{"compound": "Mg2Fe2Ge2N", "space_group": "#12", "system": "biaxially strained by +1.5% in the (010) plane, cell otherwise fixed", "method": "r2SCAN meta-GGA", "remark": "doubtful", "elastic strain energy [meV per atom]": 4.730}
{"compound": "cubic perovskite strontium metasilicate", "method": "r2SCAN meta-GGA", "E_form [eV/atom]": -3.0, "measured": "SrSiO3 (C2/c): formation enthalpy -371.2 kcal/mol (single crystal, 298 K)"}
{"compound": "La5ScAs6", "space_group": "C2/m", "method": "HSE06 hybrid DFT", "N(E) within ~0.4 eV of E_F [states/eV per atom]": 0.065}
{"compound": "Ag4Ga5Al", "space_group": "P4/mmm", "method": "MACE-MPA-0 (machine-learned potential)", "average volume per atom [A^3/atom]": 18}
{"compound": "In2Ga2BN5", "space_group": "#160", "method": "HSE06 hybrid DFT", "calculated smallest direct gap [eV]": 1.264}
{"compound": "Ti2Co3Al", "space_group": "P4/mmm", "method": "MACE-MPA-0 (machine-learned potential)", "Hill-averaged shear modulus G_H [GPa]": 66.15, "VRH Young's modulus [GPa]": 175.5, "single-crystal elastic constant C11 [GPa]": 227.8, "single-crystal elastic constant C12 [GPa]": 157.2, "single-crystal elastic constant C13 [GPa]": 129.8, "single-crystal elastic constant C33 [GPa]": 229.8}
{"compound": "NaSc2SbO6", "space_group": "#146", "method": "GGA-PBEsol", "total (electronic + ionic) dielectric constant": 13}
{"compound": "SrAuSeF", "space_group": "#129", "method": "GGA-PBEsol", "E_form [eV/atom]": -1.9}
{"compound": "RuCoAg2Al6", "space_group": "P3m1", "system": "-2.4% biaxial strain in the (10-10) plane", "method": "r2SCAN meta-GGA", "average volume per atom [A^3/atom]": 15}
{"compound": "TiAl2", "space_group": "#65", "method": "r2SCAN meta-GGA", "cell length a [Å]": 3.912, "unit cell dimension b [Å]": 12.07, "lattice constant c [Å]": 3.989, "ρ_calc [g/cm^3]": 3.590, "mean nearest-neighbor separation [Å]": 2.720, "shortest Ti nearest-neighbour distance [Å]": 2.719, "measured": "a = 3.959, b = 12.094, c = 4.032 Å (diffraction, on the paper's own axes); TiAl2 (I41/amd): density 3.512 g/cm³ (X-ray density)"}
{"compound": "Ta4AlGe", "space_group": "I422", "method": "HSE06 hybrid DFT", "N(E) within ~0.2 eV of E_F [states/eV per atom]": 0.445}
{"compound": "In3Al4P4As3", "space_group": "#160", "system": "under 4.5 GPa pressure", "method": "HSE06 hybrid DFT", "cell length a [Å]": 3.975, "lattice constant c [Å]": 68.74, "ρ_calc [g/cm^3]": 4.242, "mean nearest-neighbor separation [Å]": 2.413, "shortest P nearest-neighbour distance [Å]": 2.338, "longest P bond length in the first coordination shell [Å]": 2.508}
{"compound": "Ti2TaSiGe5", "space_group": "#5", "method": "GGA-PBEsol", "average volume per atom [A^3/atom]": 15}
{"compound": "Cs2GeClBr3", "space_group": "#71", "system": "ε_biax = -2% in the (001) plane", "method": "SCAN+rVV10", "calculated smallest direct gap [eV]": 1.203}
{"compound": "Li3SbSSe3", "space_group": "#160", "method": "DFT-LDA", "average volume per atom [A^3/atom]": 28}
{"compound": "silver zinc phosphate", "space_group": "#82", "method": "r2SCAN meta-GGA", "E_form [eV/atom]": -1.8}
{"compound": "PtIn2SnO6", "space_group": "#146", "method": "r2SCAN+rVV10", "remark": "doubtful: it includes the strain energy of another functional's geometry", "E_form [eV/atom]": -1.3}
{"compound": "La3Li2Sn2", "space_group": "Immm", "system": "-1.2% biaxial strain in the (001) plane", "method": "r2SCAN meta-GGA", "average volume per atom [A^3/atom]": 29}
{"compound": "In3GaTeSe2S", "space_group": "#10", "method": "HSE06+D3", "calculated bandgap [eV]": 1.2}
{"compound": "Y3PdZn2", "space_group": "#123", "system": "uniaxial [001] strain of +2.4%", "method": "DFT-LDA", "N(E) within ~0.2 eV of E_F [states/eV per atom]": 0.743}
{"compound": "TiNbZn4", "space_group": "F-43m", "method": "PET-MAD-S 1.6 (machine-learned potential)", "polycrystalline longitudinal sound velocity [km/s]": 5.533, "aggregate shear-wave velocity V_S [km/s]": 3.166, "Debye temperature derived from elastic moduli [K]": 428.1}
{"compound": "Ag3Sn", "space_group": "#194", "system": "ε_biax = -1.6% in the (10-10) plane", "method": "r2SCAN meta-GGA", "remark": "doubtful", "N(E) within ~0.2 eV of E_F [states/eV per atom]": 0.259}
{"compound": "C4H8N2O2Se", "space_group": "#2", "system": "ε_biax = -0.5% in the (010) plane", "method": "rVV10", "average volume per atom [A^3/atom]": 10}
{"compound": "Mg2PbZnSe4", "space_group": "#6", "method": "GGA-PBEsol", "remark": "doubtful", "hole effective mass (harmonic mean over directions) [m_e]": 0.424}